Task: estimate the rev-vdW-DF2 result for WGeO4 (#123).
Answer: volume per atom 9.8 Å3/atom

Q: What does DFT-PBEsol give for ZrSrO3 (#74)?
A: The volume per atom is 13.7 Å3/atom.
Experiment gives ZrSrO3 (Pnma) a volume of 13.79 Å³/atom (diffraction).

Task: estimate the DFT-PBEsol result for NaK5Se3 (#189).
Answer: volume per atom 35.6 Å3/atom

Task: estimate the DFT-r2SCAN result for V6SiAs (#200) (-1.5% [001] uniaxial strain).
Answer: volume per atom 12.9 Å3/atom

Task: estimate the MACE-MPA-0 (machine-learned potential) result for NbTa3C4 (#2) (42% unlike-species pairs, C2/m ordering).
Answer: volume per atom 11.3 Å3/atom

Q: What does MACE-MPA-0 (machine-learned potential) give for FeCrB8 (#10) (-1.5% [100] uniaxial strain)?
A: The volume per atom is 7.2 Å3/atom.

Task: estimate the DFT-r2SCAN result for MgSO4 (#63) ((001) plane strained biaxially by -0.5%).
Answer: volume per atom 10.8 Å3/atom
Measurements on unstrained MgSO4 (Cmcm) find a volume of 11.03 Å³/atom (300 K, diffraction).

Task: estimate the DFT-PBE result for Cu2AgCo (#191).
Answer: volume per atom 16.3 Å3/atom

Q: What does PET-OMAD-S+D3(BJ) (machine-learned potential) give for Cu4OS (#215) (-2% [111] uniaxial strain)?
A: The volume per atom is 15.1 Å3/atom.

Q: What does rev-vdW-DF2 give for CsCl-type CsBr (#221)?
A: The volume per atom is 39.1 Å3/atom.

Task: estimate the DFT-PBEsol result for Zr3HfC4 (#221) ((110) plane strained biaxially by +1.2%).
Answer: volume per atom 12.8 Å3/atom

Q: What does CHGNet 0.3.0 (machine-learned potential) give for VNbTi2O8 (#12) (under an applied pressure of 1.5 GPa)?
A: The volume per atom is 11.1 Å3/atom.

Q: What does DFT-PBE give for OsFeNi6 (C2/m) (-3% biaxial strain in the (001) plane)?
A: The volume per atom is 11.1 Å3/atom.

Q: What does DFT-r2SCAN give for SnBi2Au2Sb (#25)?
A: The volume per atom is 27.4 Å3/atom.

Q: What does r²SCAN+rVV10 give for Sc2GeSiO7 (#8) ((001) plane strained biaxially by +0.8%)?
A: The volume per atom is 12.0 Å3/atom.

Task: estimate the MACE-MPA-0 (machine-learned potential) result for MgCdZn2Si2O8 (C2) (-1.5% biaxial strain in the (010) plane).
Answer: volume per atom 12.4 Å3/atom